Simulation summary

Compound & Symmetry & System & Method & Remark & ΔEf [eV atom⁻¹] & experimental value \\
\hline
indium orthotantalate & Cmc2₁ & - & DFT-r2SCAN & - & -2.51 & - \\
Hf2ZrWO8 & P-4m2 & - & r2SCAN+D3(BJ) & - & -3.20 & - \\
Hg₂ZnTe₃ & Imm2 & - & PET-MAD-S 1.6 (machine-learned potential) & - & -0.34 & - \\
MgO2 & R-3m & - & DFT-PBEsol & - & -1.69 & MgO2 (Pa-3): formation enthalpy -148.9 kcal/mol (298 K) \\
ordered Hf₀.₃₇₅Ti₀.₆₂₅Si & Pm & - & SevenNet-l3i5 (machine-learned potential) & - & -0.79 & - \\
Sn₄Hf₃GeN₈ & Pm & - & PET-OMat-S (machine-learned potential) & - & -0.58 & - \\
Na₃Li₃CdBr₈ & C2/m & - & SevenNet-l3i5+D3(BJ) (machine-learned potential) & - & -1.62 & - \\
Hf₂Zr₂TiN₅ & Immm & - & PET-OMat-S (machine-learned potential) & - & -1.78 & - \\
K₂AlInTe₄ & I4̄2m & - & PBEsol+D3(BJ) & - & -0.72 & - \\
InGaAl₄N₆ & Cm & - & PET-MAD-S 1.6 (machine-learned potential) & - & -1.19 & - \\
HfNb₂Zr₃C₃N₃ & P31m & - & DFT-PBE & - & -1.10 & - \\
PtPdGe₂ & Pmn2₁ & - & PW91 & doubtful: it includes the strain energy of another functional's geometry & -0.45 & - \\
MgCd2C3N6 & C2/m & - & SevenNet-0 (machine-learned potential) & - & -0.23 & - \\
ordered Ba₀.₅Sr₀.₅F₂ & R3̄m & - & DFT (LDA) & doubtful: it includes the strain energy of another functional's geometry & -4.09 & - \\
NaPb₂ReO₆ & Fm3̄m & - & DFT-PBEsol & - & -1.43 & - \\
D023 HfAl3 & I4/mmm & - & DFT-PBE & - & -0.40 & formation enthalpy -148 kJ/mol (powder, 300 K, high-temperature direct drop calorimetry) \\
Zn₃Cd₅S₄Se₂Te₂ & Cm & - & DFT (LDA) & doubtful: it includes the strain energy of another functional's geometry & -0.56 & - \\
Al4PAs3 & Pmm2 & - & PET-OMAD-S (machine-learned potential) & - & -0.46 & - \\
Bi₂ZnS₄ & I4̄2d & - & PBE+D3(BJ) & doubtful: it includes the strain energy of another functional's geometry & -0.51 & - \\
rutile-type CaBr2 & P42/mnm & - & PBEsol+D3 & doubtful: it includes the strain energy of another functional's geometry & -2.27 & CaBr2 (Pnnm): formation enthalpy -682.8 kJ/mol \\
β-niobium subnitride & P3̄1m & - & DFT-r2SCAN & doubtful: it includes the strain energy of another functional's geometry & -1.05 & formation enthalpy -255.6 kJ/mol, or -0.8832 eV/atom (298.15 K, combustion bomb calorimetry) \\
InGaAsSb & R3m & - & PET-OMAD-S (machine-learned potential) & - & -0.09 & - \\
AlInO₃ & R3c & - & PBEsol+D3(BJ) & - & -2.52 & - \\
Ge2Sb2Se5 & P-3m1 & sheet, 1 layer & DFT (LDA) & doubtful: it includes the strain energy of another functional's geometry & -0.22 & - \\
Th₂Al & I4/mcm & - & DFT (LDA) & doubtful: it includes the strain energy of another functional's geometry & -0.19 & - \\
Nb₅CN₄ & I4/m & - & SevenNet-0 (machine-learned potential) & - & -0.90 & - \\
Ti3ZrSe7Te & - & sheet & DFT-PBE & doubtful: it includes the strain energy of another functional's geometry & -1.10 & - \\
In₇Bi & P6̄m2 & - & MACE-MPA-0 (machine-learned potential) & - & 0.01 & - \\
WPb₂ & P6₂22 & - & DFT-PBE & - & 1.10 & - \\
YSc₅N₆ & C2/m & - & DFT (LDA) & - & -2.26 & - \\
AgCuIn4 & I422 & - & DFT (LDA) & - & -0.03 & - \\
Sc₃GaBAl₃N₈ & Pm & - & DFT-r2SCAN & - & -1.37 & - \\